First-principles data

1. MoTaN₂ (P3̄m1): GGA-PBE energy of formation -0.67 eV/atom
2. MoN (C2/m): DFT-LDA (remark: doubtful: it includes the strain energy of another functional's geometry) energy of formation -0.68 eV/atom; vs expt.: MoN (phase not stated): formation enthalpy = -70 kJ/mol
3. B1 yttrium(III) nitride: optB86b-vdW (remark: doubtful: it includes the strain energy of another functional's geometry) energy of formation -1.97 eV/atom; vs expt.: formation enthalpy = -299.2 kJ/mol (cubic, 298 K)
4. Co₃Ge₂ (P6̄m2): DFT-LDA (remark: doubtful) energy of formation -0.21 eV/atom
5. Al₂B₂Sb₃P (P6̄m2): r2SCAN+D3(BJ) (remark: doubtful: it relaxed to a cell whose proportions differ from the given one's by over 8%) energy of formation 0.68 eV/atom
6. SbPbBiO₆ (P312): GGA-PBE energy of formation -1.15 eV/atom
7. In4Te3 (R-3m): optB88-vdW energy of formation -0.37 eV/atom; vs expt.: In4Te3 (Pnnm): formation enthalpy = -235.5 kJ/mol (powder, 298.15 K, bomb calorimetry of the reaction with Te to InTe)
8. Ir₂N (P6₃/mmc): rVV10 (remark: doubtful: it includes the strain energy of another functional's geometry) energy of formation 0.95 eV/atom
9. MgZn3S4 (Pm-3m): GGA-PBE energy of formation -0.72 eV/atom
10. TaNb2N3 (P-3m1): GGA-PBEsol energy of formation -1.17 eV/atom
11. InAg₂ (P6₃/mmc): vdW-DF (remark: doubtful: it includes the strain energy of another functional's geometry) energy of formation 0.10 eV/atom
12. ordered KSn₀.₅Ge₀.₅I₃ (Pm): PET-MAD-S 1.6 (machine-learned potential) energy of formation -1.06 eV/atom
13. MoNbS₄ (P2/m): PBE+D3(BJ) energy of formation -0.93 eV/atom
14. Cu₃CoW₂Ti₂ (I4mm): MACE-MPA-0 (machine-learned potential) energy of formation 0.05 eV/atom
15. Mg₆O₄SeS (P3̄m1): RPBE (remark: doubtful: it includes the strain energy of another functional's geometry) energy of formation -1.85 eV/atom
16. BiInO₄ (Cmcm): rSCAN (remark: doubtful: it includes the strain energy of another functional's geometry) energy of formation -1.09 eV/atom
17. Sn₈HgAu (C222): SevenNet-l3i5 (machine-learned potential) energy of formation -0.01 eV/atom
18. Li₄CTe₆O (P6̄2m): r²SCAN (remark: doubtful: it includes the strain energy of another functional's geometry) energy of formation -0.31 eV/atom
19. trilithium arsenide (P6₃/mmc): AM05 (remark: doubtful: it includes the strain energy of another functional's geometry) energy of formation -0.67 eV/atom; vs expt.: formation enthalpy = -340 kJ/mol
20. Nb₂WCN₂ (Immm): DFT-LDA energy of formation -0.96 eV/atom
21. Co₅CuTe₈ (F4̄3m): GGA-PBE (remark: doubtful: it includes the strain energy of another functional's geometry) energy of formation -0.14 eV/atom
22. MgZn2S2Se (P3m1): SCAN (remark: doubtful: it includes the strain energy of another functional's geometry) energy of formation -1.13 eV/atom
23. ordered Cd₀.₅Hg₀.₅MnS₂ (P3m1): GGA-PBEsol (remark: not the ground state) energy of formation -0.39 eV/atom
24. ordered MoSe₀.₅Te₁.₅ (Pm): PBE+D3(BJ) energy of formation -0.32 eV/atom
25. InAlNSb (P3m1): GGA-PBEsol energy of formation -0.01 eV/atom
26. ordered EuHf₀.₅Zr₀.₅O₃ (Fm3̄m): PBE+U energy of formation -3.70 eV/atom
27. SnPtY (F4̄3m): GGA-PBEsol energy of formation -1.05 eV/atom
28. ZnHgSeTe (P3m1): MACE-MPA-0 (machine-learned potential) energy of formation -0.34 eV/atom
29. TiHf₂Mg (Pmm2): SevenNet-0 (machine-learned potential) energy of formation 0.12 eV/atom
30. ZrSn₄Ge₅ (R3m): GGA-PBEsol energy of formation 0.16 eV/atom
31. NiTi₂ZrSi₄ (Pm): GGA-PBE energy of formation -0.58 eV/atom
32. V₃HfSi₃Ge (Pm): PET-OMat-S (machine-learned potential) energy of formation -0.40 eV/atom